* CaRb2Cl2I2 (I4/mmm): HSEsol theoretical band-gap energy 5.02 eV
* VCuRb2S4 (Fddd), (010) surface, 9.9 Å thick layer: hybrid DFT (HSE06) theoretical band-gap energy 1.47 eV
* ZnSnO2 (Pm), (010) surface, 8.5 Å thick layer: HSE03 theoretical band-gap energy 1.79 eV
* GeSSe (P2_1/c), nanosheet, layer count 2: HSE06+D3 theoretical band-gap energy 3.14 eV
* AlB2PAs2 (Imm2), (100) surface, 8.8 Å film: HLE17 theoretical band-gap energy 1.29 eV
* PdIrCo2Si2 (P-4m2): OFR2 theoretical band-gap energy 0.00 eV
* CaRuO3 (Pnma), (001) surface, 7.9 Å film: hybrid DFT (HSE06) theoretical band-gap energy 0.00 eV; vs experiment: bulk CaRuO3 (Pnma): band gap 0 eV (a metal, no gap)
* PtRh2 (I4/mmm), (100) surface, 4.1 Å thick layer: hybrid DFT (HSE06) theoretical band-gap energy 0.00 eV
* Ga5Rh2 (C2/c), (001) surface, 3.6 Å thick layer: hybrid DFT (HSE06) theoretical band-gap energy 0.00 eV
* Bi4Zn2Sr2CaBa (Cm): hybrid DFT (HSE06) theoretical band-gap energy 0.28 eV
* Hg2CdS3 (I-4m2), (100) surface, 6.2 Å thick layer: HISS+SOC theoretical band-gap energy 2.29 eV
* SrMg2AuGa (I4mm), (100) surface, 4.4 Å film: DFT-PBEsol theoretical band-gap energy 0.00 eV
* Sc2Ge (P4/nmm), (001) surface, 14.8 Å thick layer: hybrid DFT (HSE06) theoretical band-gap energy 0.00 eV
* CuZrHfSi4, film, in (001) orientation,, ~7 Å thick, indexed on the ordered crystal's axes, outermost Cu replaced by Au: HISS theoretical band-gap energy 0.00 eV
* TiLi2N2 (P-3m1): DFT-PBEsol theoretical band-gap energy 0.86 eV
* Hf2CSb (R-3m): hybrid DFT (HSE06) theoretical band-gap energy 0.00 eV
* AgPdY2 (P4/mmm): hybrid DFT (HSE06) theoretical band-gap energy 0.00 eV
* Co5NbSc4 (P4/mmm): DFT-PBEsol theoretical band-gap energy 0.00 eV
* TlCl (Fm-3m), (110) surface, 11.2 Å thick layer: SCAN theoretical band-gap energy 2.46 eV; vs experiment: bulk TlCl (Pm-3m): band gap 3.22 eV (indirect)
* NiTa2Ge (P2_1/m), (001) surface, 13.1 Å thick layer: HSE12 theoretical band-gap energy 0.00 eV
* Co2Pt2Ni3 (C2/m), (100) surface, 4.0 Å film: hybrid DFT (HSE06) theoretical band-gap energy 0.00 eV
* TiAs (P2_13), (001) surface, 5.0 Å thick layer: hybrid DFT (HSE06) theoretical band-gap energy 0.00 eV; vs experiment: bulk TiAs (P63/mmc): band gap 0 eV (metallic, no gap)
* ScAgCrWO8 (I-4m2): B3PW91 theoretical band-gap energy 2.13 eV
* Ag3Au2, film, in (100) orientation,, about 10 Å thick, with zinc in place of the outermost silver: HSEsol theoretical band-gap energy 0.00 eV
* Rb2SiH5F (I4mm), (100) surface, 8.6 Å thick layer: HSEsol theoretical band-gap energy 3.47 eV
* GaAu2La2 (P4/mbm), (100) surface, 3.9 Å thick layer: hybrid DFT (HSE06) theoretical band-gap energy 0.00 eV
* In3NiRh2Mg3 (P-62m), (10-10) surface, 19.6 Å thick layer: GAM theoretical band-gap energy 0.00 eV
* VCs2F4 (I4/mmm), (100) surface, 4.2 Å thick layer: HSE03 (remark: not the ground state) theoretical band-gap energy 1.68 eV
* ZnYMgCa (F-43m): hybrid DFT (HSE06) theoretical band-gap energy 0.00 eV
* Al3InAs4 (P1): DFT (LDA) theoretical band-gap energy 1.07 eV
* Hg2MgTe3 (Cc), (010) surface, 6.9 Å thick layer: hybrid DFT (HSE06) theoretical band-gap energy 1.87 eV
* Ni2Pt, film, in (010) orientation,, about 11 Å thick, with palladium in place of the outermost nickel: HISS theoretical band-gap energy 0.00 eV